DFT results

crystal	symmetry	case	theory	remark	result	experimental value
Fe2P-type Pd2Si(10-10)	-	5.7-Å-thick slab	PBE	-	γ_surf 1.43 J/m^2	-
RuFe	-	(110) film, about 8 Å thick, with Ni for the outermost Ru	LDA	-	work function φ 4.49 eV	-
trigonal WHfSTe3	P3m1, No. 156	point defect Ta_Hf, 1/4 substitution	r2SCAN+rVV10	-	DOS within ~0.4 eV of E_F 0.434 states/eV per atom	-
orthorhombic NiGe	Pnma	(010) surface, 5.2 Å film	PBE	-	γ_surf 1.37 J/m^2	-
orthorhombic CuAl5 intermetallic	Cmmm, No. 65	point defect Au_Cu, 1/6 substitution	PBEsol	-	DOS within ~0.4 eV of E_F 0.355 states/eV per atom	-
hexagonal Mn3Ir intermetallic	P6_3/mmc, No. 194	(10-10) slab, 8.9-Å-thick slab	r2SCAN+rVV10	doubtful	work function φ 4.99 eV	-
AgGaSn2O6	R3	-	PBE	-	DOS within ~0.4 eV of E_F 0.065 states/eV per atom	-
geversite (PtSb2)	-	neutral point defect Sb_i, Sb-rich case, periodic cell with 48 atoms	r²SCAN	-	energy of formation 4.58 eV	-
trigonal Cd4Hg2SSe5	P3m1, No. 156	point defect Te_Se (site 5 of 5), 1/15 substitution	SCAN	doubtful: it includes the strain energy of another functional's geometry	substitutional energy 0.43 eV	-
orthorhombic lead selenide (PbSe)	Cmcm, No. 63	point defect Sb_Se, 1/12 substitution	rev-vdW-DF2	-	length of lattice vector a 4.265 Å; lattice parameter b 12.10 Å; unit-cell parameter c 4.491 Å; mean dopant-site bond length (CN = 5) 3.167 Å; volume change per atom 0.934 %	-
monoclinic MoPtS3Se	Pm, No. 6	2D slab, 3-layer	r2SCAN+rVV10	-	net magnetic moment μ 0.00 Bohr magnetons per atom	-
monoclinic cadmium zinc oxide (CdZn3O4)	Pm, No. 6	-	PBE	-	average volume per atom 13.5 Å³ per atom	-
trigonal Te	P3121	(0001) surface, 6.0 Å film	SCAN	-	calculated bandgap 0.50 eV	bulk Te (P3121): band gap 0.33 eV
tetragonal barium lanthanum aluminum oxide (BaLaAlO4)	I4mm, No. 107	neutral point defect Va_Ba, 35 atoms per supercell	PBEsol	-	net spin magnetisation per cell 1.972 μB; maximum local spin moment 0.166 μB	-
Bi4Sb2Te9	-	2D slab	PBEsol	-	conduction band minimum below the vacuum level 4.42 eV	-
tetragonal PtNiAl2 intermetallic	I4/mmm, No. 139	(100) slab, 6.2-Å-thick slab	r²SCAN	-	avg. NN distance r_NN 2.502 Å; z_max − z_min of the slab's atomic positions 4.363 Å; smallest interatomic separation 2.410 Å	-
AlBCO	P3m1	-	rev-vdW-DF2	-	incompressibility 98 GPa	-
monoclinic HfSSe	Pm, No. 6	neutral point defect Hf_i, 24-atom host supercell, chemical potentials taken from the elemental phases	PBE+D3(BJ)	doubtful	energy of formation -1.59 eV	-
NiAs-type SnCu(10-10)	-	7.1-Å-thick slab	PBEsol	doubtful	DOS within ~0.2 eV of E_F 0.491 states/eV per atom	-
trigonal TaSiC2	P3m1, No. 156	-	PBEsol	-	length of lattice vector a 3.199 Å; unit-cell parameter c 10.94 Å	-
orthorhombic SiO2	Pna2_1, No. 33	neutral point defect Va_O (site 1 of 2), 24 atoms per supercell	HSE06@PBE	-	calculated widest gap in the density of states around E_F 6.844 eV; calculated energy gap between occupied and unoccupied states 6.844 eV	undoped SiO2 (phase not stated): band gap 9.0 eV (300 K)
MoGeSi	I4mm	neutral Ge vacancy, 27-atom cell, from the pure elements	optB88-vdW	doubtful: it includes the strain energy of another functional's geometry	energy of formation 1.85 eV	-
orthorhombic titanium niobium boride (TiNbB2)	Amm2, No. 38	neutral point defect Va_Nb, 28 atoms per supercell	AM05	-	DOS within ~0.4 eV of E_F 0.480 states/eV per atom	-
vacancy-ordered double perovskite Cs2TeI6(111)	-	6.7-Å-thick slab	SCAN	doubtful: it includes the strain energy of another functional's geometry	γ_surf 0.07 J/m^2	-
monoclinic scandium yttrium aluminum nitride (ScYAlN3)	Cc, No. 9	-	PBE	-	volumetric mass density 4.038 g/cm³; avg. NN distance r_NN 1.999 Å; length of lattice vector a 10.80 Å; lattice parameter b 6.112 Å; unit-cell parameter c 5.057 Å; cell angle beta (conventional cell) 90.02 degrees	-
orthorhombic zirconium titanium silicide (ZrTiSi4)	F222, No. 22	(110) slab, 4.3-Å-thick slab	LDA	doubtful	DOS within ~0.2 eV of E_F 0.466 states/eV per atom	-
orthorhombic tantalum niobium carbide (TaNb3C4)	Pmm2, No. 25	vanadium incorporated on the Ta sublattice, 1/4 substitution	r²SCAN	doubtful: it includes the strain energy of another functional's geometry	substitutional energy 0.62 eV	-
rhombohedral Li5Sn2 intermetallic	R-3m, No. 166	-	PBE+SOC	doubtful: it includes the strain energy of another functional's geometry	formation energy from the elements -0.40 eV atom⁻¹	formation enthalpy -282 kJ/mol (δ)
Fe4Cu2PtNi	Amm2	-	r²SCAN	-	avg. distance from Cu to its 12 NNs 2.590 Å	-
orthorhombic Ni2GeSi(010)	Pmc2_1, No. 26	5.6-Å-thick slab	r2SCAN+rVV10	-	calculated bandgap 0.00 eV	-
triclinic Ti2SiGeN4O2	P1, No. 1	-	PBEsol	-	polycrystalline shear modulus in the Voigt-Reuss-Hill approximation 41.13 GPa; modulus of elasticity (Hill average) 107.7 GPa; excess enthalpy over a mechanical mixture of Cc TiGeN2O and Cc TiSiN2O 2.050 meV atom⁻¹; ν_H 0.310; polycrystalline longitudinal elastic wave velocity v_l 6.817 km s⁻¹; aggregate shear-wave velocity V_S 3.579 km s⁻¹	-
hexagonal Pt2CdSn intermetallic	P-6m2, No. 187	(11-20) slab, 8.3-Å-thick slab	LDA	doubtful	DOS within ~0.2 eV of E_F 0.333 states/eV per atom	-